DFT (PBEsol) predicts that BaMn2Ge2 (I4/mmm) has a magnetic moment of 0.85 μB per atom.
WC gives MnPt (platinum manganese) (Pmma) a magnetic moment of 0.00 μB per atom.
HISS gives Pr2Zr2O5S2 (I4/mmm) a magnetic moment of 0.36 μB per atom.
HSE03 gives FrFeF6 (R-3m) a magnetic moment of 0.38 μB per atom.
DFT (PBEsol) gives Co3PtN (Pm-3m) a magnetic moment of 0.98 μB per atom.
DFT (LDA) gives CrAu4 (C2/m) ((001) plane strained biaxially by +3%) a magnetic moment of 0.00 μB per atom.
LAK gives WCu5 (R32) a magnetic moment of 0.23 μB per atom.
AM05 gives Sr2FeAgO6 (R-3) a magnetic moment of 0.35 μB per atom.
DFT (r2SCAN) gives VInF3 (Pm-3m) a magnetic moment of 0.00 μB per atom.
TASK gives Y3Fe2Cd (P4/mmm) (on the lattice of Y3Fe2Zn) a magnetic moment of 0.62 μB per atom.
r2SCAN+rVV10 predicts that MnRhPtAl (F-43m) has a magnetic moment of 1.23 μB per atom.
DFT (r2SCAN) predicts that AuCoP (F-43m) has a magnetic moment of 0.53 μB per atom.
rVV10 gives CuSiSO2 (Pmc21) (at a pressure of 2 GPa) (remark: doubtful: the k-mesh, or the interpolation on it, may be too coarse) a magnetic moment of 0.08 μB per atom.
hybrid DFT (HSE06) predicts that AuMnS2 (R-3m) (constrained to the AuCoS2 lattice) has a magnetic moment of 0.50 μB per atom.
DFT (PBEsol) predicts that W3Fe (R-3m) has a magnetic moment of 0.00 μB per atom.
DFT (r2SCAN) predicts that Ni3Ag (Pm-3m) has a magnetic moment of 0.44 μB per atom.
SOGGA predicts that PuCl3 (plutonium(III) chloride) (P63/m) ((0001) plane strained biaxially by +1.5%) has a magnetic moment of 1.25 μB per atom.
r2SCAN+SOC predicts that CeScSi (I4/mmm) has a magnetic moment of 0.63 μB per atom.
hybrid DFT (HSE06) predicts that YCrF6 (R-3) (-1.5% biaxial strain in the (0001) plane) has a magnetic moment of 0.38 μB per atom.
HISS predicts that Ca3VO4 (Cmmm) (remark: not the ground state) has a magnetic moment of 0.38 μB per atom.
MS-PBEl gives Heusler Co2MnGa (uniaxial [111] strain of +4.5%) a magnetic moment of 1.05 μB per atom. As measured, unstrained Co2MnGa (L21, Fm-3m) has a saturation moment per atom of 1.01 μB (spontaneous magnetisation at 4.2 or 5 K).
TASK gives MnO (manganese monoxide) (Cmc21) ((001) plane strained biaxially by -3%, remaining dimensions unchanged) a magnetic moment of 0.00 μB per atom.
MS1 predicts that Hf2VS2Se4 (P3m1) has a magnetic moment of 0.12 μB per atom.
DFT (r2SCAN) predicts that Cu2Sb-type manganese aluminum germanide (P4/nmm) has a magnetic moment of 0.78 μB per atom. Measurements on MnAlGe (P4/nmm) find a net moment of 0.567 μB/atom (extrapolated to 0 K, by magnetisation measurements, on a single crystal).
mBEEF predicts that TaTiMn4 (F-43m) (remark: doubtful) has a magnetic moment of 0.88 μB per atom.
DFT (PBEsol) gives Fe2RuIn3 (P4/mmm) a magnetic moment of 0.65 μB per atom.
MS-PBEl gives FeMn3Al2 (P4/mmm) a magnetic moment of 1.77 μB per atom.
hybrid DFT (HSE06) predicts that RuCoPbO6 (P312) (at 8 GPa) has a magnetic moment of 0.33 μB per atom.
DFT (r2SCAN) predicts that Ti3NbN4 (Pmm2) has a magnetic moment of 0.32 μB per atom.
PBEsol+U gives NiZrF6 (Fm-3m) a magnetic moment of 0.25 μB per atom.
hybrid DFT (HSE06) gives Ta3Co2In3 (P-62m) a magnetic moment of 0.31 μB per atom.
PBEsol+SOC gives Na3VH6 (R-3) (on the lattice of Na3CrH6) a magnetic moment of 0.20 μB per atom.